NbMnAl in P6_3/mmc, FM state
functional: r2SCAN
magnetization M: 0.89 μB per atom

TiSi in Cmmm
functional: SG4
lowest ω_opt(Γ) (< 0 if imaginary): 157.0 cm-1

corundum-type In2O3 in R-3c, -4.5% uniaxial strain along [1-100], other dimensions held
functional: r2SCAN
E_strain: 26.62 meV/atom
uniaxial tensile stress (negative in compression): -14.70 GPa

Hg2Be3S4Se in I-4m2
functional: PBEsol
elastic-constant Debye temperature TD: 312.1 K

CoNi5Si3 in I-4m2, in the CoPt5Si3 lattice
functional: PET-OMat-S (machine-learned potential)
single-crystal elastic constant C44: 40.31 GPa
Poisson's ratio (Hill): 0.221
longitudinal wave speed cL in a polycrystal: 4.444 km s⁻¹
aggregate shear-wave velocity VS: 2.659 km s⁻¹
elastic-constant Debye temperature TD: 354.2 K

Au2Ag6As in Immm
functional: PET-OMAD-S (machine-learned potential)
remark: without LO-TO splitting
maximum zone-center phonon frequency (no LO-TO splitting): 154 cm-1

LiLa2AuO2S2 in P-4m2
functional: r2SCAN
computed smallest valence-to-conduction band gap at the same k-point: 1.792 eV

SrSc2HfO6 in R-3
functional: r2SCAN
formation energy: -3.65 eV/atom

CsCl-type cobalt monosilicide in Pm-3m, FM state
functional: rVV10
formation energy: -0.30 eV/atom
measured: CoSi (P213): formation enthalpy = -94.59 kJ/mol (298 K, Knudsen effusion mass spectrometry)

Na2LiVH6 in Fm-3m
functional: PET-OMat-S (machine-learned potential)
longitudinal wave speed cL in a polycrystal: 6.166 km s⁻¹
aggregate shear-wave velocity VS: 3.680 km s⁻¹
elastic-constant Debye temperature TD: 555.8 K

zircon-type hafnium(IV) silicate, uniaxially strained by +0.5% along [001]
functional: AM05
hole eff. mass (directional harmonic avg.): 2.322 m0
E_strain: 0.297 meV/atom
uniaxial tensile stress (negative in compression): 1.951 GPa

ordered GaSe0.75S0.25 in Cm, under +0.75% shear between [010] and [100]
functional: r²SCAN+D3(BJ)
mean nearest-neighbor separation: 2.406 Å
min. S–1NN distance: 2.344 Å
longest center-to-vertex distance in the S coordination polyhedron: 2.360 Å

VSi4C5 in R3m
functional: r2SCAN
ρ: 3.489 g/cm³
mean nearest-neighbor separation: 1.890 Å
lattice parameter along the a axis: 3.094 Å
cell length c: 38.47 Å
mean distance d_avg of the 4 nearest atoms from the V site: 1.964 Å

LiVSe2 in R3m
functional: PBEsol
remark: without LO-TO splitting
maximum zone-center phonon frequency (no LO-TO splitting): 362 cm-1

MnGaAl3 in Imma
functional: PET-OMat-S (machine-learned potential)
lowest ω_opt(Γ) (< 0 if imaginary): -90.60 cm-1

Cd3STe2 in Imm2, biaxial ε∥ = -2%, (001) plane
functional: r²SCAN+rVV10
computed smallest valence-to-conduction band gap at the same k-point: 0.923 eV

Ca2MgAu4Ga3 in P-4m2
functional: r²SCAN+SOC
formation energy: -0.65 eV/atom

Ru2Co3Si10 in R-3m
functional: r2SCAN
lattice parameter along the a axis: 3.762 Å
cell length c: 49.30 Å
ρ: 5.441 g/cm³
mean nearest-neighbor separation: 2.326 Å
min. Co–1NN distance: 2.245 Å
longest center-to-vertex distance in the Co coordination polyhedron: 2.320 Å

Ga3As2Sb in P31m
functional: PBEsol
mean atomic volume: 24.6 Å^3/atom

MgHg2Zn2Se5 in R3m
functional: HSE06
computed smallest valence-to-conduction band gap at the same k-point: 0.875 eV

AlGaIn6N6P2 in Cm
functional: SevenNet-0 (machine-learned potential)
G_VRH: 32.32 GPa
Hill Young's modulus EH: 86.85 GPa
Poisson's ratio (Hill): 0.343
Vickers hardness (empirical model): 4.881 GPa
longitudinal wave speed cL in a polycrystal: 4.881 km s⁻¹
aggregate shear-wave velocity VS: 2.384 km s⁻¹

Fe5Co6In in Immm, -0.8% biaxial strain in the (001) plane
functional: HISS
computed bandgap energy: 0.00 eV

HfMo6P4 in P-6m2
functional: PBEsol
remark: without LO-TO splitting
maximum zone-center phonon frequency (no LO-TO splitting): 429 cm-1

IrIn2 in Fddd, uniaxially strained by -2.25% along [100]
functional: r2SCAN
near-Fermi-level density of states (DOS, window half-width ≈ 0.4 eV): 0.484 states/eV per atom
E_strain: 4.346 meV/atom
uniaxial tensile stress (negative in compression): -3.016 GPa